First-principles data

orthorhombic ordered SrMnSi0.5Ge0.5 in Pmm2, #25 | DFT-PBE | DOS within ~0.2 eV of E_F: 0.746 states/eV per atom | spin polarization near the Fermi level: -5.43 % | maximum spin magnetic moment on a single atom: 3.459 μ_B
trigonal TiSiC2 in P3m1, #156, +2% biaxial strain in the (0001) plane | DFT (LDA) (remark: without LO-TO splitting) | highest optical phonon frequency at Γ: 728 1/cm
CdTiNSb in P3m1 | DFT-PBE | ΔE_f: -0.1 eV atom⁻¹
In4PAs3 in R3m, +1.2% uniaxial strain along [11-20] | DFT (r2SCAN) | strain energy per atom: 0.983 meV per atom | uniaxial tensile stress (negative in compression): 0.948 GPa
orthorhombic MoAg in Cmmm, #65, -1% biaxial strain in the (100) plane | DFT-PBE | calculated bandgap: 0.0 eV
MoSeTe in R3m, +2% biaxial strain in the (0001) plane | PBE+D3(BJ) | calculated E_g^dir: 1.157 eV
monoclinic ordered In0.5Ga0.5As0.5Sb0.5 in Pm, #6 | DFT (r2SCAN) | ΔE_f: -0.3 eV atom⁻¹
monoclinic scandium orthoaluminate (ScAlO3) in C2/m, #12, -0.75% biaxial strain in the (001) plane | DFT (LDA) | calculated bandgap: 3.9 eV
orthorhombic Mo4IrPt2Ag in Pmm2, #25, -0.75% biaxial strain in the (001) plane | MACE-MPA-0 (machine-learned potential) | strain energy per atom: 2.897 meV per atom | direction-averaged in-plane stress σ_ip (positive for tension): -4.083 GPa
orthorhombic Pb2TiSnO6 in Amm2, #38 | MACE-MPA-0 (machine-learned potential) | lowest zone-center optical phonon frequency (negative if imaginary): -70.38 1/cm
orthorhombic ordered Ba0.5Ca0.5TiO3 in Amm2, #38, -1% biaxial strain in the (001) plane | DFT (r2SCAN) | calculated bandgap: 2.5 eV
rhombohedral Fe3InO6 in R3, #146 | PET-OMat-S (machine-learned potential) | lowest zone-center optical phonon frequency (negative if imaginary): 137.8 1/cm
trigonal Ga6N5P in P3m1, #156, +3% biaxial strain in the (0001) plane | DFT-PBEsol | average volume per atom: 13 Å³ per atom
MoRe in P3m1 | DFT-PBE | DOS within ~0.2 eV of E_F: 1.130 states/eV per atom | mean carrier speed at the Fermi energy: 3.691 10⁵ m/s
hexagonal dicesium sulfide (Cs2S) in P6_3/mmc, #194 | RPBE | average volume per atom: 44 Å³ per atom; vs experimental value: Cs2S (Pnma): volume 39.93 Å³/atom (diffraction)
tetragonal Rb4FeSbCl12 in P4/mmm, #123, -3% biaxial strain in the (001) plane, other dimensions held | DFT-PBE | mean nearest-neighbour distance: 2.627 Å | shortest Cl–neighbor distance in the first coordination shell: 2.390 Å | first-shell Cl bond distance (max.): 2.438 Å
trigonal ordered Zn0.5Cd0.5Se in P3m1, #156, +2.4% biaxial strain in the (0001) plane | DFT-PBE | cell length a: 4.299 Å | lattice parameter c: 13.66 Å | D_calc: 5.099 g/cc | mean nearest-neighbour distance: 2.564 Å | shortest Zn–neighbor distance in the first coordination shell: 2.485 Å | first-shell Zn bond distance (max.): 2.584 Å
trigonal MoVTe2Se2 in P3m1, #156, +1.5% biaxial strain in the (0001) plane | r2SCAN+rVV10 | net magnetization: 0.2 μ_B/atom
monoclinic GaScO3 in Cm, #8, +1.8% shear strain between [001] and [010] | rev-vdW-DF2 (remark: doubtful) | hole conductivity effective mass (directional harmonic mean): 2.141 m_0
orthorhombic BaPbTi2O6 in Amm2, #38 | DFT-PBE (remark: doubtful: it relaxed to a cell whose proportions differ from the given one's by over 8%) | average volume per atom: 14 Å³ per atom
Ba2TiTaO6 in P4/mmm | MACE-MPA-0 (machine-learned potential) | compression modulus: 145 GPa
monoclinic ordered In0.875Ga0.125Te0.5Se0.5 in Pm, #6, +2% uniaxial strain along [100], other dimensions held | r2SCAN+D3(BJ) | strain energy per atom: 2.348 meV per atom | uniaxial tensile stress (negative in compression): 1.203 GPa
hexagonal GdNi5 in P6/mmm, #191, -1.5% uniaxial strain along [11-20] | MACE-MPA-0 (machine-learned potential) | average volume per atom: 14 Å³ per atom; vs experimental value: unstrained GdNi5 (P6/mmm): volume 13.76 Å³/atom (diffraction)
orthorhombic Ni3Ag2CuSn2 in Pmm2, #25, +1% biaxial strain in the (001) plane | DFT (LDA) | average volume per atom: 14 Å³ per atom